First-principles data

formula & space group & case & functional & volume [Å³ per atom] & experiment \\
\hline
ScAgZn10 & Pmmm & - & DFT (r2SCAN) & 15.6 & - \\
Mn$_{0.5}$Sc$_{0.5}$Ni & Pm$\bar{3}$m & randomly substituted solid solution & DFT (r2SCAN) & 13.9 & - \\
triclinic GeO$_6$V$_2$ & P$\bar{1}$ & - & DFT (r2SCAN) & 10.3 & - \\
rhombohedral La$_7$Mo$_7$O$_{30}$ & R$\bar{3}$ & - & r2SCAN+U & 13.2 & - \\
NiFeB & I4/mcm & randomly substituted solid solution & DFT (r2SCAN) & 8.9 & - \\
hexagonal Bi$_2$O$_6$Sr & P6$_3$/mcm & - & DFT (r2SCAN) & 16.2 & Bi2O6Sr (P-31m): volume = 15.77 Å³/atom (diffraction) \\
Chevrel-phase Mo$_6$Se$_8$Y & - & - & DFT (r2SCAN) & 20.6 & - \\
monoclinic Ga$_2$Ge$_2$O$_8$Sr & P2$_1$/c & - & DFT (r2SCAN) & 14.8 & volume = 14.68 Å³/atom (diffraction) \\
Ag3CrF7 & Cm & - & DFT (r2SCAN) & 13.5 & - \\
monoclinic IrNiSr$_6$ & C2/m & - & r2SCAN+rVV10 & 40.8 & - \\
rock-salt ytterbium(II) sulfide & - & - & DFT (r2SCAN) & 21.5 & volume = 22.87 Å³/atom (diffraction) \\
Co$_{0.25}$Mn$_{0.75}$Si & P2$_1$3 & randomly substituted solid solution & DFT (r2SCAN) & 11.5 & - \\